Computed values

crystal & space group & case & method & remark & result & observed \\
\hline
GaAl2As3 & I-4m2 & - & HSE06@PBE & - & computed smallest direct gap 1.975 eV & - \\
tetragonal silicon disulfide & - & S$_\text{i}^{0}$ center, 24-atom supercell & PBEsol0 & - & computed widest gap near the Fermi level 3.936 eV; computed gap between filled and empty levels 3.936 eV & - \\
Hf$_{2}$O$_{8}$SnZr & Cm & - & DFT (LDA) & doubtful: it includes the strain energy of another functional's geometry & energy of formation -3.40 eV per atom & - \\
B$_{6}$C$_{3}$S$_{2}$Se & - & Se$_\text{S}^{0}$ center in a sheet, 36-atom supercell & DFT-PBEsol & doubtful & ionization potential 4.66 eV & - \\
BiGe$_{2}$SbTe$_{5}$(010) slab & Cm & slab thickness = 6.2 Å & DFT-PBE & - & surface energy 0.08 J/m² & - \\
tungsten disulfide (WS$_{2}$) & P6$_{3}$/mmc & freestanding sheet, 2-layer & MS2 & - & electron affinity 3.93 eV & WS2 (R3m): electron affinity = 3.62 eV (film, 1 layer, inverse photoemission with UPS) \\
triclinic Pb₃CdSeSTe₂ & P1 & - & PET-OMAD-S (machine-learned potential) & - & energy of formation -0.42 eV per atom & - \\
CoCu$_{2}$(001) slab & I4/mmm & slab thickness = 5.6 Å & DFT-PBE & - & surface energy 1.49 J/m² & - \\